DFT results

MgCdInBi (#47)
functional: r²SCAN
density of states within about 0.4 eV of the Fermi level: 0.368 states/eV per atom
highest zone-centre vibration of the computed cell: 178.7 cm⁻¹

NaGaGeSe2S2 (#5)
functional: PET-OMAD-S (machine-learned potential)
shear modulus (Hill average): 10.47 GPa
Young's modulus (Hill average): 27.27 GPa
highest zone-centre vibration of the computed cell: 377.4 cm⁻¹
energy of mixing from NaGaGeS4 and NaGaGeSe4 in the I-4 structure: -2.665 meV/atom
Poisson's ratio (Hill average): 0.302
longitudinal speed of sound in a polycrystal: 3.204 km/s

CaMoSe4 (#88), lattice parameters set to SrMoSe4 values
functional: HSE06
calculated band gap: 0.82 eV

Na2N3I (#127)
functional: LDA
calculated smallest direct gap: 3.084 eV

Y3FeSb (Pm-3m)
functional: PBEsol
remark: without LO-TO splitting
top optical phonon: 177 cm⁻¹

Sc2AsTe (#194), -2% isotropic strain within the (0001) plane
functional: r²SCAN
volume: 22.3 Å³ per atom

silver aluminum diselenide (AgAlSe2) (#166)
functional: LDA
remark: doubtful: the gap is so narrow that the bands may be crossed or inverted
calculated smallest direct gap: 0.519 eV
observed: AgAlSe2 (chalcopyrite, I-42d): band gap = 2.55 eV

La2AlSi (Pmc21)
functional: HSE06
calculated band gap: 0.00 eV

ZrP2O6F2 (#164), +3% isotropic strain within the (0001) plane
functional: rVV10
energy relative to the unstrained cell: 13.56 meV/atom
mean in-plane stress, positive in tension: 5.393 GPa

HfTaTi3Ir (#160)
functional: MACE-MPA-0 (machine-learned potential)
highest zone-centre vibration of the computed cell: 218.7 cm⁻¹
energy of mixing from Ta2Ti3Ir and Hf2Ti3Ir in the R-3m structure: -5.709 meV/atom

gallium(III) nitride (GaN) (#136)
functional: MACE-MPA-0 (machine-learned potential)
volume: 12.1 Å³ per atom
observed: GaN (P63mc): volume = 11.52 Å³/atom (diffraction)

SrCaSc4O8 (F-43m)
functional: PBEsol
remark: without LO-TO splitting
top optical phonon: 636 cm⁻¹

CdI2-type vanadium(IV) telluride
functional: HSEsol
net moment: 0.50 μB per atom

MgGa2SnN4 (#121)
functional: DD-r²SCANH+SOC
calculated smallest direct gap: 2.822 eV

KRhTe2 (#164)
functional: PBEsol
mean electron mass: 0.24 electron masses

Hf2TiSe3Te3 (#156), +4.5% uniaxial deformation along [11-20]
functional: r²SCAN+D3(BJ)
remark: without LO-TO splitting
top optical phonon: 259 cm⁻¹